[TPSS] tetragonal F6 Sr2 Zn1 (space group I4/mmm, No. 139) (remark: doubtful: it includes the strain energy of another functional's geometry): formation energy = -3.30 eV per atom
[r²SCAN+rVV10] monoclinic Ag1 Al1 Mg1 Se3 (space group Cc, No. 9) (remark: doubtful: it includes the strain energy of another functional's geometry): formation energy = -0.94 eV per atom
[RPA@r²SCAN] Pt2In (space group P63/mmc): formation energy = -0.44 eV per atom
[PBEsol] zircon-type LuCrO4, spins ferromagnetic: formation energy = -2.65 eV per atom
[RPA@r²SCAN] Sr2Se3 (space group P-1): formation energy = -1.77 eV per atom
[SevenNet-l3i5 (machine-learned potential)] orthorhombic Ge4 Ir4 Nb3 (space group Immm, No. 71): formation energy = -0.34 eV per atom
[r²SCAN] Cs2NpCl6 (space group Fm-3m): formation energy = -2.34 eV per atom; vs expt.: Cs2NpCl6 (P-3m1): formation enthalpy -1960 kJ/mol, or -2.257 eV/atom (298 K, solution calorimetry in hydrochloric acid)
[RPA@r²SCAN] tetragonal Ag1 Ga1 Se2 (space group P-4m2, No. 115): formation energy = -0.51 eV per atom; vs expt.: Ag1 Ga1 Se2 (I-42d): formation enthalpy -239.4 kJ/mol (298 K, EMF)
[PBEsol] tetragonal La6 N2 Sn3 (space group I4/mmm, No. 139): formation energy = -1.03 eV per atom
[LAK] trigonal Cd2 Mg3 Pd4 (space group P-3m1, No. 164) (remark: doubtful: it includes the strain energy of another functional's geometry): formation energy = -0.45 eV per atom
[r²SCAN] rhombohedral F6 Sr1 Zr1 (space group R-3, No. 148): formation energy = -4.12 eV per atom
[HSE06] tetragonal Cr1 Pt2 Zn1 (space group P4/mmm, No. 123): formation energy = -0.59 eV per atom
[PBEsol] orthorhombic Br2 C1 Se4 (space group Pna2_1, No. 33) (remark: doubtful: it includes the strain energy of another functional's geometry): formation energy = 0.11 eV per atom
[PET-OMat-S (machine-learned potential)] tetragonal Co1 Fe12 Pt3 (space group P4/mmm, No. 123): formation energy = -0.06 eV per atom
[PBEsol] Y2ScGaN4 (space group Cmmm): formation energy = -1.35 eV per atom
[r²SCAN] tetragonal Ag4 La5 Si1 (space group P4/mmm, No. 123): formation energy = -0.35 eV per atom